At the r2SCAN level, D011 nickel trialuminide shows a net moment of 0.00 μB/atom. At the HSE06 level, FeSi-type ruthenium monosilicide (P213) shows a theoretical least direct gap of 0.83 eV. In experiments on it, the band gap is 0.26 eV (electrical transport). According to r²SCANh, Cd16Bi7YSb8O48 (R3) has a theoretical band gap of 3.30 eV. At the r²SCAN+rVV10 level, ZrTl2Te3 (P21/m) shows a net moment of 0.00 μB/atom. According to r²SCAN+rVV10, NiTa2Se7 (C2/m) has a density of 7.48 g/cm³, an energy above competing phases of 10 meV/atom, a cohesive energy of 4.75 eV/atom and a states at Fermi level of 0.12 per eV per atom. According to an optimally tuned hybrid (PBE-based), α-bismuth tetratitanate has a tuned share of exact exchange at short range of 20.3 % and a spread of the Wannier function that it's tuned on of 1.18 Å². According to r2SCAN, Gd3WO9B (P63) (remark: the magnetic order is undecided) has a net moment of 0.50 μB/atom. According to r2SCAN, stannite Cu2CdSiTe4 (I-42m) has a volume of 27.9 Å³/atom. According to r2SCAN, HfRbF5 (Cmce) has a static permittivity that screens a point charge of 8.0. According to r2SCAN, Bi2Ti (I4/mcm) has a net moment of 0.00 μB/atom. According to r²SCAN+rVV10, a (111) slab of SnCa3Te4 (P4/mmm) has a surface energy of 0.49 J/m2. At the r2SCAN level, Zn2Pt5Si (Pbam) shows a bulk modulus of 218 GPa. According to r2SCAN, Mn5Ge (Cmmm) has an energy of the cheapest swap of two unlike atoms of 0.72 eV. At the r²SCAN0 level, Zr7PdSrO16 (P1) (non-spin-polarized) shows a volume of 12.6 Å³/atom. At the r2SCAN level, a (131) slab of Nb5ZrC5 (Cm) (remark: on the second side of (131), N next to Zr, H to Nb and Zr) shows a barrier to splitting gaseous NH3 in r2SCAN of 0.15 eV, a barrier to splitting adsorbed NH3 in r2SCAN of 1.15 eV and a transition-state energy for splitting NH3 in r2SCAN of 0.15 eV. At the r²SCAN+rVV10 level, a (111) slab of Mo7SF48 (Im-3m) shows a surface energy of 0.03 J/m2. According to r2SCAN, a (101) slab of ZnCu4Ni4 (I4/mmm) has a surface energy of 2.17 J/m2. According to r²SCAN+rVV10, Tl2Te5 (C2/m) has a bulk modulus of 24 GPa. According to r2SCAN, ScTaN2 (P63/mmc) has a density of 9.84 g/cm³, an energy above competing phases of -77 meV/atom, a cohesive energy of 7.23 eV/atom and a states at Fermi level of 0.01 per eV per atom. At the r2SCAN level, the (201) surface of V4C3 (Cmmm) shows a surface energy of 1.82 J/m2. According to r²SCAN+rVV10, a (001) slab of CoTi4N2 (C2/m) has a surface energy of 1.82 J/m2. According to r2SCAN, Nb3B2 (P4/mbm) has a bulk modulus of 245 GPa. At the HSE06, as a correction to r²SCAN+rVV10 level, a (110) slab of chalcopyrite BeGeAs2 shows an ionisation energy by HSE06 of 5.31 eV and an electron affinity by HSE06 at the most stable face of 4.09 eV. At the r2SCAN level, Hf7TiO16 (P-1) shows a shear modulus of 97 GPa and a Young's modulus of 251 GPa. According to r2SCAN, rutile SnO2 (P42/mnm) has an electronic permittivity of 4.12, a lowest optical vibration at Γ of 120 cm⁻¹ and a highest vibration at Γ, with the longitudinal shift of 764 cm⁻¹. As measured, it has an electronic permittivity of 3.9 (rutile). According to r2SCAN, Sn4Mg3La2 (Cmce) has a density of 5.72 g/cm³, an energy above competing phases of 33 meV/atom, a cohesive energy of 3.46 eV/atom and a states at Fermi level of 0.41 per eV per atom. According to r2SCAN, ZrAl2O5 (Cmcm) has a net moment of 0.00 μB/atom. According to r2SCAN, GdGaO3 (Pnma) has a largest atomic moment of 6.86 μB, a magnetisation of 0.00 T and a lead of parallel spins over the best other order of -2 meV per magnetic atom. According to r²SCAN-L, OsAl (Pm-3m) has a net moment of 0.00 μB/atom. At the r2SCAN level, PtRbAs (P21/c) shows a density of 7.01 g/cm³, an energy above competing phases of -75 meV/atom, a cohesive energy of 3.72 eV/atom and a states at Fermi level of 0.22 per eV per atom. At the r²SCAN+rVV10 level, Y3InN2 (P63/mmc) shows a shear modulus of 72 GPa and a Young's modulus of 177 GPa. According to r²SCAN+rVV10, against HSE06's band edges, Pd_i in SnAg2Te2Se (Cmc21) has a defect's donor level, below the conduction-band bottom of 0.52 eV and a defect's deepest level, from the nearer band edge of 0.02 eV.